Computed values

Within PET-OMat-S (machine-learned potential), FeB-type LaSi (at 4 GPa) is found to have an average volume per atom of 24 Å³/atom. When LaSi (Pnma) at ambient pressure is measured, the volume is 25.16 Å³/atom (diffraction).
CdCoSe$_2$ (R3m, No. 160) was studied in DFT (LDA), where its average volume per atom equals 22 Å³/atom.
ZnSbAsO (P4/nmm, No. 129) (at 12 GPa) was studied in SevenNet-0 (machine-learned potential), where its average volume per atom equals 16 Å³/atom.
Cs$_2$AuBiBr$_6$ (P4/mmm, No. 123) (at 3 GPa) was studied in DFT-PBEsol, where its average volume per atom equals 33 Å³/atom.
Within MACE-MPA-0 (machine-learned potential), Pt$_2$NiCu$_3$ (P-3m1, No. 164) (under biaxial strain of -1% in the (0001) plane) is found to have an average volume per atom of 13 Å³/atom.
Pd$_2$Ni$_2$GeSi$_3$ (Pm, No. 6) was studied in PET-OMat-S (machine-learned potential), where its average volume per atom equals 14 Å³/atom.
InGa$_2$AlO$_6$ (Cm, No. 8) (+1% uniaxial deformation along [010]) was studied in SevenNet-l3i5 (machine-learned potential), where its average volume per atom equals 12 Å³/atom.
Within DFT-PBEsol, Pd2Ni6Ge7Si (Pm) (+0.5% biaxial strain in the (001) plane) is found to have an average volume per atom of 14 Å³/atom.